cubic intermetallic ZrNbMoPd (space group F-43m) by MACE-MPA-0 (machine-learned potential) → aggregate compressional wave velocity VP 5.036 km s⁻¹, transverse wave speed cT in a polycrystalline solid 2.095 km s⁻¹, elastic Debye temperature θD 271.5 K
CdZn2Te3 (space group C2221) by DFT-PBEsol → transverse wave speed cT in a polycrystalline solid 1.858 km s⁻¹, elastic Debye temperature θD 199.5 K
chalcopyrite ZnGeAs2 (space group I-42d), at 2 GPa by MACE-MPA-0 (machine-learned potential) → mean atomic volume 22.8 Å³ per atom; vs expt.: ZnGeAs2 (I-42d) at ambient pressure: volume 22.40 Å³/atom (diffraction)
Nb2W3Al (space group R-3m) by PBEsol+DMFT → computed energy band gap 0.00 eV
tetragonal scandium gallium aluminum nitride (ScGaAlN3) (space group I4mm), +4.5% isotropic strain within the (110) plane by DFT-r2SCAN → E_strain 41.79 meV/atom, average in-plane stress (σxx + σyy)/2 (tensile > 0) 13.24 GPa
LiTiPdTl (space group F-43m) by DFT-PBEsol → elastic stiffness constant C44 76.31 GPa, ν_VRH 0.323, aggregate compressional wave velocity VP 4.299 km s⁻¹, transverse wave speed cT in a polycrystalline solid 2.199 km s⁻¹, elastic Debye temperature θD 291.6 K
orthorhombic tantalum molybdenum nitride (TaMoN2) (space group Cmc2_1) by WC (remark: doubtful: it includes the strain energy of another functional's geometry) → formation energy from the elements -1.15 eV atom⁻¹
rhombohedral Mg2Zn3S4Te (space group R3m), -0.75% isotropic strain within the (0001) plane by DFT-r2SCAN → computed energy band gap 0.68 eV
orthorhombic GeGa2O4 (space group Ama2), +2% equibiaxial strain in (010), other strain components zero by DFT-r2SCAN (remark: without LO-TO splitting) → highest optical phonon frequency at Γ 881 1/cm
rhombohedral CdAl4P4Te (space group R3m) by DFT-PBEsol (remark: doubtful: the gap is so narrow that the bands may be crossed or inverted) → computed energy band gap 0.14 eV
tetragonal iron zinc silicide (Fe6ZnSi) (space group P4/mmm) by DFT-PBEsol → density of electronic states g(E) within roughly 0.2 eV on either side of the Fermi level 0.835 states/eV per atom, spin polarization around the Fermi energy -23.87 %, G_Hill 78.13 GPa, E_VRH 207.9 GPa, elastic stiffness constant C11 367.2 GPa, elastic stiffness constant C12 43.43 GPa
monoclinic intermetallic In2PbBi2 (space group C2/m) by DFT (LDA) (remark: doubtful: it includes the strain energy of another functional's geometry) → formation energy from the elements 0.02 eV atom⁻¹
2H-AuAlO2 by DFT-r2SCAN → mean atomic volume 11.1 Å³ per atom
ZrTiTe4 (space group C2/m), +2.4% uniaxial strain along [100] by rVV10 → lowest zone-centre optic mode frequency (negative when imaginary) 49.53 1/cm
CaCu2Sn2 (space group C2/m), -1% uniaxial strain along [001] by DFT-HSE06 (remark: without LO-TO splitting) → highest optical phonon frequency at Γ 219 1/cm
Ag2CuRu (space group I-4m2) by DFT-r2SCAN → ħω_p,c 5.452 eV, product of resistivity and electron mean free path, averaged over directions 11.62 10⁻¹⁶ Ω m², ρλ figure of merit for basal-plane transport 11.31 10⁻¹⁶ Ω m², ρ0 × λ (∥ c) 12.30 10⁻¹⁶ Ω m²
W2Ni4Al3Ge3 (space group I4/mmm) by DFT-HSE06 → computed energy band gap 0.00 eV
monoclinic BaZrAs2O8 (space group C2/m) by DFT-PBEsol → mean atomic volume 15.9 Å³ per atom
orthorhombic indium bismuth oxide (InBiO4) (space group Cmmm), +1.5% isotropic strain within the (001) plane by SevenNet-l3i5 (machine-learned potential) → mean atomic volume 14.2 Å³ per atom
rhombohedral nickel(II) selenide (space group R-3m) by optB86b-vdW → computed energy band gap 0.00 eV
hexagonal intermetallic Mg3CuGa2Al3 (space group P-62m) by DFT-r2SCAN → mean atomic volume 17.3 Å³ per atom
trigonal ordered ZrS1.5Te0.5 (space group P3m1) by rVV10 → bulk elastic modulus 35 GPa
Rb3KSe2 (space group P-4m2), on the lattice of Rb3KS2 by HSEsol → computed min. direct gap 2.859 eV
Cs2RbIrH6 (space group Fm-3m) by BEEF-vdW → mean atomic volume 18.9 Å³ per atom